- Co3PdNi3 (I4mm): GGA-PBEsol average volume per atom 11.1 Å3/atom
- Y$_{6}$In$_{5}$Ga (Cmmm, orthorhombic): GGA-PBEsol average volume per atom 24.9 Å3/atom
- ordered YSb$_{2}$O$_{4}$Br$_{0.5}$Cl$_{0.5}$ (I4/mmm, tetragonal): DFT-LDA average volume per atom 15.3 Å3/atom
- MgLaNi2P2 (P-3m1): PET-OMat-S (machine-learned potential) average volume per atom 16.1 Å3/atom
- Ag$_{6}$Al (R$\bar{3}$, rhombohedral): r2SCAN meta-GGA average volume per atom 16.9 Å3/atom
- Hf$_{6}$CO$_{2}$ (P$\bar{3}$1m, trigonal): HSE06 hybrid DFT average volume per atom 15.6 Å3/atom
- PbCuF$_{4}$ (C2/m, monoclinic): GGA-PBEsol average volume per atom 15.2 Å3/atom
- A15 Mo$_{3}$Pt: GAM average volume per atom 15.6 Å3/atom; vs observed: volume = 15.50 Å³/atom (diffraction)
- ordered PbTe$_{0.25}$Se$_{0.75}$ (C2/m, monoclinic): GGA-PBEsol average volume per atom 30.0 Å3/atom
- MgAl2Se2S2 (C2): HSE06 hybrid DFT average volume per atom 23.5 Å3/atom
- Ti6Bi2P (P-62m): MACE-MPA-0 (machine-learned potential) average volume per atom 18.0 Å3/atom
- pyrite-type SiN$_{2}$: HSE06 hybrid DFT average volume per atom 7.2 Å3/atom
- NbMoSiGe$_{3}$ (Amm2, orthorhombic): DFT-LDA average volume per atom 14.7 Å3/atom
- Rh$_{4}$CuNiAl$_{6}$ (C2/m, monoclinic): GGA-PBEsol average volume per atom 12.9 Å3/atom
- TiPt$_{4}$Au$_{4}$ (Cm, monoclinic): EAM (force field) average volume per atom 16.1 Å3/atom
- LaScNi$_{4}$ (P6/mmm, hexagonal): r2SCAN meta-GGA average volume per atom 16.8 Å3/atom